When BaCaBiF (P4/nmm, No. 129) is calculated with DFT (r2SCAN), the electron effective mass is 0.70 m₀.

When CrCd3 (Pm-3m, No. 221) is calculated with DFT (r2SCAN) (remark: not the ground state), the density is 8.107 g/cc, the average nearest-neighbor distance is 3.043 Å, the a is 4.304 Å and the average distance from the Cr site to its 12 nearest neighbors is 3.043 Å.

When Sc5PdIn4 (P4/mmm, No. 123) is calculated with PET-OMAD-S (machine-learned potential), the E_f is -0.6 eV/atom.

We ran DFT (LDA) on Au5Sn (C2/m, No. 12) and found that its DOS within ~0.2 eV of E_F is 0.285 states/eV per atom.

When SnZrSe3Te (Pm, No. 6) is calculated with DFT (LDA), the calculated electronic band gap is 0.0 eV.

When Au2Bi3 (P63/mmc, No. 194) is calculated with PET-OMat-S (machine-learned potential), the cell volume per atom is 28 Å³/atom.

We ran r2SCAN+D3(BJ) on CaAuAs (P-62m, No. 189) and found that its calculated electronic band gap is 0.0 eV.

When 33R-SiC ((10-10) plane strained biaxially by +2.4%) is calculated with Vashishta (force field), the cell volume per atom is 11 Å³/atom. In experiments on unstrained SiC (P3m1), the volume is 10.33 Å³/atom (diffraction).

We ran rev-vdW-DF2 on Sn6P3Se4S2 (C2/m, No. 12) and found that its DOS within ~0.4 eV of E_F is 0.252 states/eV per atom.

When CrMo4Ni (P3m1, No. 156) is calculated with BEEF-vdW, the net magnetic moment μ is 0.1 Bohr magnetons per atom.

We ran DFT (r2SCAN) on GaAlSbAs (Pmm2, No. 25) and found that its calculated electronic band gap is 0.4 eV.

We ran WC on FeAl (R-3m, No. 166) (remark: not the ground state; doubtful: it includes the strain energy of another functional's geometry) and found that its energy relative to the Pnma phase is 118.7 meV per atom.

We ran SevenNet-0 (machine-learned potential) on LaCu2BiO2Te2 (Cmm2, No. 35) (Cmm2-ordered) and found that its E_f is -1.3 eV/atom.

We ran SG4 on Rh2Pd3 (R-3m, No. 166) (under 6 GPa pressure) and found that its cell volume per atom is 14 Å³/atom.

When In4Al3NAs6 (R3m, No. 160) (lattice fixed to that of Ga4Al3NAs6) is calculated with hybrid DFT (HSE06), the calculated electronic band gap is 0.0 eV.

When ordered Mg0.5Zn0.5S (P-4m2, No. 115) (under biaxial strain of +1.5% in the (001) plane, other dimensions fixed) is calculated with hybrid DFT (HSE06), the calculated electronic band gap is 3.6 eV.

When Rb3NbTe4 (I-43m) is calculated with DFT (r2SCAN), the cell volume per atom is 44 Å³/atom.

We ran DFT (r2SCAN) on In4P2BiSb (Pmm2) (-0.5% uniaxial strain along [100]) and found that its a is 4.402 Å, its b is 8.870 Å, its unit cell dimension c is 6.323 Å, its density is 5.729 g/cc, its average nearest-neighbor distance is 2.668 Å and its shortest bond length from Bi to its first coordination sphere is 2.855 Å.

We ran DD-r2SCANH on GeF4 (I-43m) (at 3 GPa) and found that its onset of the high-absorption region (α ≥ 10/μm) is 12.30 eV, its spectral reflectance at 589 nm is 2.023 %, its optical constant n at 589 nm is 1.332, its extinction coefficient κ (λ = 589 nm) is 0.000, its optical constant n at 193 nm is 1.363 and its extinction coefficient κ (λ = 193 nm) is 0.000.

We ran HSE12s+SOC on C11H12FIN4O3 (P1, No. 1) (under 1 GPa pressure) and found that its calculated electronic band gap is 3.8 eV.

When LaClAt2 (R3m) (+2% biaxial strain in the (0001) plane) is calculated with N12-SX, the calculated min. direct gap is 2.925 eV and the directionally averaged hole effective mass (harmonic mean) is 0.522 m₀.

We ran SCAN on LiLuS2 (R-3m, No. 166) and found that its calculated electronic band gap is 2.4 eV.

We ran DFT (r2SCAN) on BaSrH2Br4 (Pm, No. 6) and found that its a is 5.991 Å, its b is 4.859 Å, its unit cell dimension c is 8.244 Å, its density is 3.985 g/cc and its average nearest-neighbor distance is 2.485 Å.

We ran r2SCAN-L on SnWSSe3 (Pm) (remark: doubtful: it includes the strain energy of another functional's geometry) and found that its E_f is -0.4 eV/atom.

When Mn3FePt4 (P4/mmm, No. 123) is calculated with hybrid DFT (HSE06) (remark: not the ground state; doubtful: the cell isn't fully relaxed), the DOS within ~0.2 eV of E_F is 0.194 states/eV per atom, the spin polarization P close to the Fermi level is -8.19 % and the largest on-site spin moment is 4.388 μB.

When FeCo3B4 (Pm) (-0.75% uniaxial strain along [010]) is calculated with DFT (PBEsol), the longest center-to-vertex distance in the Fe coordination polyhedron is 2.114 Å and the mean transverse strain ε_trans is 0.269 %.

When PuSe (Pm-3m, No. 221) is calculated with optB86b-vdW, the net magnetic moment μ is 3.0 Bohr magnetons per atom.

When ZrNb3Fe (R3m, No. 160) is calculated with DFT (LDA) (remark: doubtful: it includes the strain energy of another functional's geometry), the E_f is 0.1 eV/atom.

When L10 FeNi (under 2 GPa pressure) is calculated with DFT (PBEsol), the calculated electronic band gap is 0.0 eV.

We ran DFT (PBEsol) on Pb3ZnSSe3 (Cm, No. 8) and found that its bulk modulus B is 31 GPa.

When Ag7Cu (R-3m) (-1% biaxial strain in the (0001) plane) is calculated with DFT (PBEsol), the DOS within ~0.2 eV of E_F is 0.262 states/eV per atom and the average in-plane normal stress (+ tensile, − compressive) is -2.132 GPa.

When C5FeO5 (C2/c, No. 15) is calculated with r2SCAN+rVV10, the calculated electronic band gap is 3.8 eV.